Computed values

DFT-PBEsol run on YSc3O6 in Pmn21, #31 finished: volume = 10.8 Å³ per atom
DFT-PBEsol run on Pb3S2Se in P21/m, #11, (010)-oriented surface, slab thickness = 8.4 Å finished: electron affinity = 3.47 eV
DFT-HSE06 run on Nb6Mn5Ru in Immm, #71 finished: density of states within about 0.4 eV of the Fermi level = 0.305 states/eV per atom
PET-OMat-S (machine-learned potential) run on Ta2Nb2C5 in Cm, #8 finished: volume = 12.2 Å³ per atom
DFT-HSE06 run on Cd2SnO4 in C2/m, #12, (010)-oriented surface, slab thickness = 8.2 Å finished: theoretical band gap = 2.18 eV
HSE06+D3(BJ) run on β-GaSe in P63/mmc, #194, substitutional W on the Ga site, site fraction 1/16 finished: theoretical widest gap near the Fermi level = 0.487 eV, theoretical gap between filled and empty levels = 0.000 eV, net spin moment of the cell = 1 μB, largest spin moment on one atom = 0.799 μB [experiment: undoped GaSe (P63/mmc): band gap = 1.92 eV (powder, diffuse reflectance)]
DFT-PBEsol run on SrMgAg5, (100) slab, approx. thickness 7 Å, Au instead of the outermost Ag finished: work function = 4.25 eV
DFT-PBEsol run on PbCd5S3Te3 in Cm, neutral Pb-on-Cd antisite (site 4 of 5), 36-atom cell, from the pure elements finished: defect formation energy = 0.58 eV
DFT-r2SCAN run on Mg2Rh6C in Fm-3m, #225, (111)-oriented surface, slab thickness = 13.6 Å finished: mean distance to the nearest neighbour = 2.177 Å, distance between the film's outermost nuclei = 11.47 Å, shortest distance between two atoms = 1.994 Å
DFT-r2SCAN run on MnFe2Al in F-43m, #216, neutral Al monovacancy, 32-atom host supercell, chemical potentials taken from the elemental phases (remark: doubtful: the cell may not be fully relaxed) finished: defect formation energy = 1.27 eV
DFT-HSE06 run on PtNi4Cu4 in I4/mmm, #139, (100)-oriented surface, slab thickness = 3.8 Å finished: density of states within about 0.2 eV of the Fermi level = 0.246 states/eV per atom, largest spin moment on one atom = 1.043 μB
DFT-r2SCAN run on Ta2Mo4BC3 in Amm2, #38 finished: theoretical band gap = 0.00 eV
vdW-DF2 run on HfTiInAl in I4/mmm finished: density of states within about 0.4 eV of the Fermi level = 0.796 states/eV per atom, shear modulus (Hill average) = 45.31 GPa, Young's modulus (Hill average) = 116.5 GPa, highest zone-centre vibration of the computed cell = 304.6 cm⁻¹, energy of mixing from Ti2InAl and Hf2InAl in the P4/mmm structure = 3.382 meV/atom, Poisson's ratio (Hill average) = 0.285
AM05 run on Sc4InGaN6 in Pm, #6 finished: theoretical widest gap near the Fermi level = 0.699 eV, theoretical gap between filled and empty levels = 0.699 eV
HSE12 run on MgCd3Zn2S6 in P31m, (10-10) surface, 12.0 Å film finished: electron affinity = 3.55 eV
mTASK run on PbBiVO5 in P-1, #2, neutral Bi-on-vanadium antisite defect, 32-atom supercell finished: theoretical widest gap near the Fermi level = 2.361 eV, theoretical gap between filled and empty levels = 2.361 eV